- antiperovskite Rb₃OBr: DD-r2SCANH with spin-orbit coupling theoretical band gap 3.3 eV
- Li3La3Sb4 (I-43d): HSE theoretical band gap 0.6 eV
- SmMoO₃ (R3c): r2SCAN+U (remark: 4f levels left out) theoretical band gap 3.5 eV
- Rb₂AgF₅ (P4/mmm): r²SCAN theoretical band gap 0.5 eV
- ZrCo3Si6 (Cmcm), no spin: GGA-PBE theoretical band gap 0.0 eV
- KMn(SeO3)2 (P-1): r2SCAN+U theoretical band gap 1.3 eV
- W₂NiBe₂Si (Cmcm): r²SCAN theoretical band gap 0.0 eV
- V₇O₁₅ (C2/m): r2SCAN+U theoretical band gap 0.0 eV
- orthorhombic LaLuO₃: DD-r2SCANH with spin-orbit coupling theoretical band gap 7.2 eV; vs experimental value: optical gap = 5.6 eV (at an unstated temperature, on a single crystal)
- Ni₇O₈ (Fm3̄m): HSE theoretical band gap 2.6 eV
- HfTaTeI₇ (P1̄): HSE theoretical band gap 0.7 eV
- beta-GaS: DD-RSH-CAM with spin-orbit coupling theoretical band gap 2.7 eV; vs experimental value: band gap = 2.5 eV
- K₃As₇ (R3m): HSE theoretical band gap 1.6 eV
- CdFeO₃ (R3̄): HSE theoretical band gap 1.6 eV
- Ag2S (Cmcm): HSEsol theoretical band gap 1.2 eV; vs experimental value: Ag2S (α): band gap = 0.9 eV (bulk, approximate)
- CaSiF₆ (R3̄): GW (G0W0 from r2SCAN) theoretical band gap 13.1 eV
- Pt9Cu3B5 (P-62m): r²SCAN theoretical band gap 0.0 eV
- RbSrCl₃ (Cmcm): r2SCAN+rVV10 theoretical band gap 6.0 eV
- KBiF₆ (P4₂/mcm): r²SCAN theoretical band gap 3.9 eV
- SnGe₂N₄ (I4̄): HSE theoretical band gap 2.5 eV
- SrPa2O6 (P-31m): DD-r2SCANH with spin-orbit coupling theoretical band gap 6.0 eV
- BaCu₂Te₂ (I4/mmm): GGA-PBE theoretical band gap 0.2 eV
- Ca₂CoNi₃ (R3̄m): r²SCAN theoretical band gap 0.0 eV
- K₂ZnSiS₄ (I4̄): HSE theoretical band gap 4.4 eV